We ran r²SCAN on barium calcium silicide (BaCaSi) (space group Pnma) and found that its E_f is -0.54 eV atom⁻¹.

When KClF4 (space group I4/mcm) is calculated with HSE, the average volume per atom is 17.4 Å^3/atom.

When Ba3GeTe (space group Pnma) (temperature: 300) is calculated with Boltzmann equation in PET-MAD, on a structure that the potential relaxed and DFT didn't, the average phonon thermal conductivity at room temperature from Boltzmann transport with an ML potential is 0.68 W/m-K, the lattice thermal conductivity along the most conductive direction at room temperature from the Boltzmann transport equation with a machine-learned potential is 0.91 W/m-K, the lattice thermal conductivity along the least conductive direction at room temperature (BTE, machine-learned potential) is 0.52 W/m-K, the κL,max/κL,min at room temperature (MLIP, BTE) is 1.76, the average isotopically pure lattice thermal conductivity at room temperature (BTE, machine-learning potential) is 0.69 W/m-K and the average phonon linewidth-to-frequency ratio at room temperature from the Boltzmann transport equation with a machine-learned interatomic potential is 3.1 %.

We ran r²SCAN on OsO2Cl (space group Cmcm) and found that its hyperbolic bandwidth is 0.88 eV, its CIE 1976 a,b chroma is 19, its perceptual lightness L* is 69, its CIE a* is 10, its CIELAB yellow-blue coordinate b* is 16 and its smallest eigenvalue of the plasma frequency tensor is 0.59 eV.

We ran r²SCAN on RbBr2F (space group Pmc2_1) and found that its density is 3.57 g/cm^3, its energy above the lowest-energy combination of other phases is 19 meV per atom and its cohesive energy of the solid is 2.52 eV atom⁻¹.

When β-BiTaO4 is calculated with r²SCAN, the E_f is -2.42 eV atom⁻¹.

We ran a calculation of effective masses (r2SCAN on HSE06's structure, without spin-orbit coupling) on Cd3SiO5 (space group P-43m) and found that its mh* along the lightest direction is 1.53 m₀, its largest principal effective mass of holes is 1.53 m₀, its vertical energy spacing from the valence band edge to the next band below is 0.00 eV, its smallest splitting between the lowest and next conduction bands near the conduction band minimum is 5.00 eV and its minimum splitting between the top two valence bands near the VBM is 0.00 eV.

Experiment gives BaTiS3 (quasi-1D hexagonal, P63cm) a band gap of 0.28 eV (optical absorption). When barium titanium sulfide (BaTiS3) (space group Cmc2_1) is calculated with HSE, the computed Eg^dir is 0.71 eV.

We ran GGA-PBEsol on scandium molybdenum silicide (ScMoSi) (space group P4/nmm) and found that its average volume per atom is 16.8 Å^3/atom.

We ran r2SCAN with the coupling to phonons on copper niobium selenide (CuNb2Se4) (space group P3m1) and found that its linear specific heat coefficient at the r2SCAN level is 14.65 mJ/(mol K²).

We ran HSE on ordered NaIn0.5Ga0.5O2 (space group I-4) and found that its E_f is -1.74 eV atom⁻¹.

We ran GGA-PBEsol on the Pt-Cu-In-Sn compound PtCuIn3Sn (space group Pmm2) (wavelength: 800, thickness: 10) and found that its CIE 1976 a,b chroma is 2, its integrated solar absorptance A_sol of an optically flat surface is 27 %, its visible light transmittance of a film 10 nm thick is 17 %, its hyperbolic bandwidth is 0.00 eV and its absolute reflectance anisotropy between polarizations at 800 nm is 2 points.

In experiments on YH3 (P-3c1), the formation enthalpy is -64 kcal/mol (298.15 K). We ran r²SCAN on fcc YH3 and found that its E_f is -0.63 eV atom⁻¹.

We ran r2SCAN+rVV10 on AlSiCN (space group P3m1) and found that its average volume per atom is 10.3 Å^3/atom.

When gold chloride (AuCl) (space group P4_2/ncm) is calculated with HSE, the computed Eg^dir is 2.92 eV.

When La4GeI5 (space group C2/m) is calculated with GGA-PBEsol, the average volume per atom is 37.0 Å^3/atom.